Simulation summary

crystal; space group; system; theory; remark; result; measured
W2 Zr3; I4/mmm; -; HSE06; doubtful: the k-mesh, or the interpolation on it, may be too coarse; near-Fermi-level density of states (DOS, window half-width ≈ 0.2 eV) 0.904 states/eV per atom; -
TaSiGe; P3112; -0.8% uniaxial strain along [0001]; MS-PBEl; -; theoretical E_g 0.00 eV; unstrained TaSiGe (phase not stated): band gap = 0 eV (metallic, no gap)
Co1 F3 K1; P4/mmm; -; PET-OMat-S (machine-learned potential); -; V/N 14.0 Å^3/atom; Co1 F3 K1 (Pm-3m): volume = 13.49 Å³/atom (diffraction)
ZrNbO4; Pmmm; -; SevenNet-0 (machine-learned potential); -; ΔH_f -2.86 eV per atom; -
CaHgGe; P63mc; -; r2SCAN; -; "near-Fermi-level density of states (DOS, window half-width ≈ 0.2 eV) 0.064 states/eV per atom; ΔE relative to P63/mmc -32.13 meV atom⁻¹"; -
Fr3YLu2S6; C2/m; -; PBEsol; -; theoretical direct band gap 2.243 eV; -
Se3 Ta2; P2_1/m; uniaxial [100] strain of +1.5%; r2SCAN; -; "unit-cell edge length a 6.711 Å; lattice parameter b 3.419 Å; c 9.271 Å; ρ 9.681 g cm⁻³; average distance from each atom to its closest neighbor 2.576 Å; minimum first-shell distance around Se 2.520 Å"; "Se3 Ta2 (P21/m): a = 6.495, b = 3.408, c = 9.206 Å (cell quoted from ICSD 42982, on the paper's own axes); unstrained Se3 Ta2 (Mo2S3 type, P21/m): density = 10.04 g/cm³ (X-ray density, X-ray diffraction)"
Al3 As2 Ga3 Sb4; P3m1; under biaxial strain of -1.6% in the (10-10) plane; optPBE-vdW; -; V/N 27.8 Å^3/atom; -
Cu1 Se1 Te1 V6; P-6; -; PBEsol+DMFT; -; "maximum long-time d-shell magnetic moment in the paramagnetic phase 0.368 Bohr magnetons; largest instantaneous d-electron local moment 1.982 Bohr magnetons; effective mass enhancement 1.424"; -
MgMnZn2N; P4/mmm; on the lattice of MgMnNi2N; LDA+SOC; -; "near-Fermi-level density of states (DOS, window half-width ≈ 0.2 eV) 0.628 states/eV per atom; max. atomic spin moment m_s 1.150 Bohr magnetons; maximum on-site orbital magnetic moment (absolute value) 0.055 Bohr magnetons"; -
B1 In4 P5; R3m; -; HSE12; doubtful; theoretical E_g 0.59 eV; -
C7H7IO4; P-1; -; SevenNet-0+D3(BJ) (machine-learned potential); doubtful: it relaxed to a cell whose proportions differ from the given one's by over 8%; bulk elastic modulus 9 GPa; -
Hf1 O3 Pb1; Ima2; sheared by +1.5% between the [001] and [010] axes; HSE06; -; effective mass of electrons 0.41 m₀; -
Cu2 Ge1 S1 Te3 Zn1; Amm2; at 6 GPa; PBEsol; -; V/N 22.5 Å^3/atom; -
Cs4K2SbP; P-6m2; -1% uniaxial strain along [0001]; r2SCAN; -; theoretical direct band gap 0.651 eV; -
AgSn2Se3; Immm; +1% biaxial strain in the (001) plane; MS0; -; near-Fermi-level density of states (DOS, window half-width ≈ 0.2 eV) 0.348 states/eV per atom; -
post-perovskite MgGeO3; Cmcm; at 8 GPa; r2SCAN; -; harmonic average of the effective mass of holes over crystal directions 1.671 m₀; -
F6 Hg1 Rb2; Fm-3m; -; LDA; -; V/N 15.8 Å^3/atom; -
Al2 N1 O1; R-3m; -; PBEsol; -; "near-Fermi-level density of states (DOS, window half-width ≈ 0.2 eV) 0.277 states/eV per atom; mean carrier speed at the Fermi energy 6.069 10⁵ m/s"; -
MgZnO2; Pmmn; -; GW (G0W0 from PBE); -; theoretical E_g 4.31 eV; Mg0.5Zn0.5O (alloy): band gap = 4.5 eV (film)
tetragonal scheelite BiVO4; -; under biaxial strain of +0.8% in the (001) plane; PBEsol; -; theoretical E_g 2.09 eV; -
Al1 Sn1 V6; Pm-3; -; HISS; -; theoretical E_g 0.00 eV; -
Fe2 Pd5; Immm; -; PBEsol; -; theoretical E_g 0.00 eV; -
Au1 K2; P6/mmm; -; PET-OMAD-S (machine-learned potential); -; "arithmetic mean of the Voigt and Reuss shear moduli 4.92 GPa; polycrystalline Young's modulus (Hill) 12.98 GPa; elastic stiffness coefficient c11 21.16 GPa; elastic stiffness coefficient c12 18.28 GPa; elastic stiffness coefficient c13 0.61 GPa; elastic stiffness coefficient c33 27.71 GPa"; -